1. IrCoPbO₆ [P312]: rMS-RPBEl density of states within about 0.4 eV of the Fermi level 0.593 states/eV per atom
2. TiAl2 [P63/mmc], V substituting for Ti, 1 in 12: HSE12s density of states within about 0.4 eV of the Fermi level 0.281 states/eV per atom
3. YGaAl₂ [P4/mmm]: DFT-HSE06 density of states within about 0.4 eV of the Fermi level 0.292 states/eV per atom
4. Ir₂ZnGa [Fm3̄m], Ir_Zn⁰ center, 32-atom supercell: DFT-r2SCAN density of states within about 0.4 eV of the Fermi level 0.312 states/eV per atom
5. mullite-type Bi₂Fe₄O₉: DFT-PBEsol (remark: not the ground state) density of states within about 0.4 eV of the Fermi level 0.585 states/eV per atom, spin polarisation near the Fermi level -61.48 %, largest spin moment on one atom 3.445 μB; vs experimental value: ordered moment 3.52 μB (single crystal, for Fe, 15 K, single-crystal neutron diffraction)
6. Al₄N₂PAs [R3m], Hg_Al center (site 4 of 4), 1/16 substitution: vdW-DF density of states within about 0.4 eV of the Fermi level 0.093 states/eV per atom
7. titanium monotelluride [P4/nmm], Cᵢ⁰ center, 32-atom supercell: BEEF-vdW density of states within about 0.4 eV of the Fermi level 0.786 states/eV per atom
8. Sc₃GaO [P6₃/mmc]: optB88-vdW density of states within about 0.4 eV of the Fermi level 0.808 states/eV per atom
9. NiCo₂Ge₂ [Pmma], Au_Co center (10-fold site), 1/12 substitution: DFT-PBEsol density of states within about 0.4 eV of the Fermi level 0.697 states/eV per atom, spin polarisation near the Fermi level -2.16 %, largest spin moment on one atom 0.100 μB
10. Y4ZnGa3 [Pmm2], neutral Zn vacancy, 32-atom cell: DFT-PBEsol density of states within about 0.4 eV of the Fermi level 1.029 states/eV per atom
11. FePd₃ [P6₃/mmc], Fe_Pd⁰ center, 24-atom supercell: DFT-r2SCAN density of states within about 0.4 eV of the Fermi level 0.632 states/eV per atom, spin polarisation near the Fermi level -49.88 %, net spin moment of the cell 28.7 μB, largest spin moment on one atom 3.571 μB
12. Ta₁₀Ge₇ [P3̄1m], Zn_Ge center (6-fold site), 1/14 substitution: HISS density of states within about 0.4 eV of the Fermi level 0.350 states/eV per atom